First-principles data

Within LDA, a two-dimensional structure of W₃S₅Te (Cm, monoclinic) (2-layer-thick film) (remark: doubtful) is found to have an ionization potential (IP) of 4.34 eV. Within rev-vdW-DF2, a two-dimensional structure of germanium carbide (P6₃/mmc, hexagonal) (3-layer-thick film) is found to have an ionization potential (IP) of 5.11 eV. Within PBEsol, the neutral Bi_Sb defect in a sheet of SnBiSbTe₄ (28 atoms per supercell) is found to have an ionization potential (IP) of 5.10 eV. The (11-20) surface of PbCdSSe (P3m1) (8.1 Å film) was studied in r²SCAN+rVV10, where its ionization potential (IP) equals 5.61 eV. the half-Heusler LiCdAs (110) surface (F-43m, cubic) (d_slab = 4.5 Å) was studied in PBEsol+D3(BJ), where its ionization potential (IP) equals 4.35 eV. Within PBEsol, the Cd₅SeTe₄ (010) surface (R3m, rhombohedral) (d_slab = 9.1 Å) is found to have an ionization potential (IP) of 5.35 eV. Within PBEsol0, a sheet of MgSn2GeO4 (Pm) (1 layer) (remark: doubtful) is found to have an ionization potential (IP) of 5.57 eV. Within LAK, a (0001) surface slab of magnesium titanate (roughly 9 Å in thickness, outermost Ti sites occupied by Sn) is found to have an ionization potential (IP) of 5.97 eV. the Ga₂PAs (100) surface (C2/m, monoclinic) (d_slab = 13.1 Å) was studied in SCAN, where its ionization potential (IP) equals 4.78 eV. Within PBE+D3(BJ), a two-dimensional structure of Sb₃GaSe₄Te₂ (remark: doubtful) is found to have an ionization potential (IP) of 5.07 eV. The (001) surface of ScInN2 (I41/amd) (6.8 Å film) was studied in PBEsol, where its ionization potential (IP) equals 3.89 eV. Within WC, the cubic gallium phosphide (110) surface (d_slab = 11.7 Å) is found to have an ionization potential (IP) of 5.32 eV. When it is measured, the ionisation energy is 6.01 eV ((110) face). A two-dimensional structure of ZnSnI₄Br₂ was studied in PBEsol, where its ionization potential (IP) equals 6.33 eV. Within PBEsol, the PtPdSe₄ (010) surface (P2₁/c, monoclinic) (d_slab = 5.9 Å) is found to have an ionization potential (IP) of 5.21 eV. the SnOS (001) surface (P2₁3, cubic) (d_slab = 8.6 Å) was studied in HSEsol, where its ionization potential (IP) equals 6.74 eV. Within r2SCAN, the (10-10) surface of wurtzite CuCl (P63mc) (13.2 Å film) (remark: doubtful: the cells may differ in a second way, such as a distortion that only some of them made, so their differences needn't come from the stated change) is found to have an ionization potential (IP) of 5.47 eV. the ThAgPO (100) surface (P4/nmm, tetragonal) (d_slab = 7.9 Å) was studied in r2SCAN, where its ionization potential (IP) equals 3.30 eV. Within LDA, the rock-salt scandium nitride (110) surface (Fm-3m, cubic) (d_slab = 6.4 Å) is found to have an ionization potential (IP) of 3.88 eV. Within LDA, the (11-20) surface of R8 Si (R-3) (7.0 Å film, hydrogen-capped) is found to have an ionization potential (IP) of 4.93 eV. the SnPb₂S₃ (010) surface (Immm, orthorhombic) (d_slab = 8.8 Å) was studied in r2SCAN, where its ionization potential (IP) equals 4.18 eV. the AlGa₂P₃ (100) surface (Cmc2₁, orthorhombic) (d_slab = 5.8 Å) was studied in rSCAN, where its ionization potential (IP) equals 6.02 eV. Within r²SCAN+rVV10, a two-dimensional structure of 3R-MoSSe (R3m, rhombohedral) (2-layer-thick film) (remark: doubtful) is found to have an ionization potential (IP) of 5.96 eV. the zinc-blende SiGe (110) surface (H-capped slab of thickness 3.9 Å) was studied in PW91, where its ionization potential (IP) equals 5.05 eV. the Cd₃SeTe₂ (11-20) surface (P3m1, trigonal) (d_slab = 8.9 Å) was studied in PW91, where its ionization potential (IP) equals 5.36 eV.